SbVS$_4$ (space group P-6m2, hexagonal), NSP calculation / PBE+D3(BJ) / cell parameter a 3.353 Å / c 11.63 Å / D$_{calc}$ 4.415 g/cc / mean nearest-neighbour distance 2.501 Å
ordered EuS$_{0.5}$Te$_{0.5}$ (space group P4/mmm, tetragonal) / PBE+U / net magnetic moment μ 3.50 μ_B/atom
GaAl (space group R-3m), -1% biaxial strain in the (0001) plane / DFT (PBEsol) (remark: doubtful: the k-mesh, or the interpolation on it, may be too coarse; without LO-TO splitting) / highest optical phonon frequency at Γ 255 1/cm
AlGaInP$_3$ (space group P3m1, trigonal), (11-20) in-plane biaxial strain of +0.75% / GFN1-xTB (tight binding) / atomic volume 23.3 A^3/atom
BiAuSr (space group P6$_3$/mmc, hexagonal), +1% equibiaxial strain in (10-10), other strain components zero / DFT (PBE) / mean nearest-neighbour distance 3.093 Å / shortest Bi–neighbor distance in the first coordination shell 2.839 Å / distance from bismuth to the furthest atom in its first coordination sphere 2.843 Å
GaInS$_3$ (space group P6$_3$/mmc, hexagonal) / DFT (r2SCAN) / conduction-band effective mass 0.07 m_0
Re₂SSe₃, 2D sheet / DFT (r2SCAN) (remark: doubtful) / E$_{vac}$ − E$_F$ 4.57 eV
ordered BaZr$_{0.5}$Ti$_{0.5}$O$_3$ (space group P4/mmm, tetragonal), at 2 GPa / PW91 / computed VBM–CBM gap 1.79 eV; vs measured: BaZr0.5Ti0.5O3 (alloy, Pm-3m) at ambient pressure: band gap 3.3 eV (diffuse reflectance)
NbTiO$_4$ (space group Cmmm, orthorhombic), uniaxial [001] strain of +1% / DFT (PBE) / atomic volume 11.4 A^3/atom
ordered Ca$_{0.5}$Sr$_{0.5}$RuO$_3$ (space group Fm-3m, cubic) / MACE-MPA-0 (machine-learned potential) / isotropic aggregate V$_P$ 6.518 km/s / speed of sound (shear waves, polycrystal) 3.018 km/s / Debye temperature from elastic wave velocities 437.1 K
Al$_2$YLaO$_6$ (space group P4/mmm, tetragonal) / MACE-MPA-0+D3(BJ) (machine-learned potential) / Hill-averaged shear modulus G$_H$ 129.3 GPa / E$_{VRH}$ 319.2 GPa / elastic stiffness c11 349.3 GPa / elastic stiffness c12 128.5 GPa / elastic stiffness c13 123.0 GPa / elastic stiffness c33 353.6 GPa
Sr4Al2TaNbO12 (space group I4/mmm) / DFT (PBE) / incompressibility 165 GPa
MoCdLa$_2$O$_6$ (space group R-3, rhombohedral), (0001) in-plane biaxial strain of -1% / MACE-MPA-0 (machine-learned potential) / atomic volume 14.2 A^3/atom
GaAlPSb (space group Pmm2) / PW91 / atomic volume 25.2 A^3/atom
GaAlP2 (space group P3m1) / SCAN / lowest zone-centre optic mode frequency (negative when imaginary) 96.21 1/cm
VTiLa$_2$O$_6$ (space group Fm-3m, cubic) / DFT (LDA) / ΔE$_f$ -3.44 eV/atom
ZnCu$_3$F$_8$ (space group Cmmm, orthorhombic) / SevenNet-l3i5 (machine-learned potential) (remark: without LO-TO splitting) / highest optical phonon frequency at Γ 421 1/cm
Ti$_3$WHfC$_5$ (space group R3m, rhombohedral), uniaxial [0001] strain of +1% / PET-OMAD-S (machine-learned potential) / total energy per atom referenced to zero strain 1.060 meV/atom / uniaxial normal stress (compression negative) 3.377 GPa
RuMnLaSi$_2$ (space group I-4m2, tetragonal), uniaxial [100] strain of -1.5% / DFT (LDA) / DOS near E$_F$ (about ±0.2 eV) 0.693 states/eV per atom / spin polarization P close to the Fermi level -23.68 % / max. atomic spin moment m$_s$ 2.279 Bohr magnetons
NiPtFeMn (space group Pmmm, orthorhombic), uniaxial [100] strain of -3% / DFT (PBE) / distance from iron to the furthest atom in its first coordination sphere 2.716 Å / mean transverse normal strain 1.497 %
WTa$_2$Si$_6$ (space group C222, orthorhombic) / DFT (PBEsol) / DOS near E$_F$ (about ±0.2 eV) 0.289 states/eV per atom
ordered NiGe$_{0.5}$Si$_{0.5}$ (space group Pmc2$_1$, orthorhombic), uniaxial [010] strain of -1% / DFT (LDA) / DOS near E$_F$ (about ±0.2 eV) 0.265 states/eV per atom
NiPt$_2$Co (space group Pmmm, orthorhombic) / revPBE / net magnetic moment μ 0.83 μ_B/atom
alpha-GeTe (space group R3m), -0.8% biaxial strain in the (10-10) plane / DFT (PBE) / total energy per atom referenced to zero strain 0.689 meV/atom / mean biaxial stress (tension positive) -0.482 GPa
PtS$_2$ (space group P-3m1, trigonal), (0001) in-plane biaxial strain of -0.8% / PET-MAD-S 1.6+D3(BJ) (machine-learned potential) (remark: doubtful: it relaxed to a cell whose proportions differ from the given one's by over 8%; without LO-TO splitting) / highest optical phonon frequency at Γ 357 1/cm; vs measured: PtS2 (P-3m1): highest zone-centre phonon 343 cm⁻¹ (film, Raman)
PbFe$_2$BaO$_6$ (space group P4/mmm, tetragonal) / revPBE / DOS near E$_F$ (about ±0.2 eV) 0.228 states/eV per atom / spin polarization P close to the Fermi level -16.63 % / max. atomic spin moment m$_s$ 2.896 Bohr magnetons
HfO2 (space group P42/nmc) / SCAN (remark: without LO-TO splitting) / highest optical phonon frequency at Γ 687 1/cm; vs measured: HfO2 (monoclinic, P21/c): highest zone-centre phonon 774 cm⁻¹ (highest Raman-active mode, Raman spectroscopy)
InAgSTe (space group I2$_1$2$_1$2$_1$, orthorhombic) / DFT (PBE) (remark: doubtful: it includes the strain energy of another functional's geometry) / ΔE$_f$ -0.32 eV/atom
ZrOHCl (space group Pmm2) / MS2 / atomic volume 13.9 A^3/atom
cubic Na$_3$SbS$_4$ / DFT (r2SCAN) / atomic volume 23.0 A^3/atom; vs measured: Na3SbS4 (P-421c): volume 23.39 Å³/atom (diffraction)
orthorhombic SiS2 (space group Ibam) / PBE+D3(BJ) / cell parameter a 5.391 Å / unit-cell edge length b 9.544 Å / c 5.520 Å / D$_{calc}$ 2.156 g/cc / mean nearest-neighbour distance 2.140 Å / shortest Si–neighbor distance in the first coordination shell 2.140 Å; vs measured: a = 5.564 Å (structure determination, on the paper's own axes), density 2.04 g/cm³ (orthorhombic)
zinc-blende AlAs / DFT (PBEsol) (remark: without LO-TO splitting) / highest optical phonon frequency at Γ 354 1/cm; vs measured: highest zone-centre phonon 363 cm⁻¹ (zinc blende, Raman)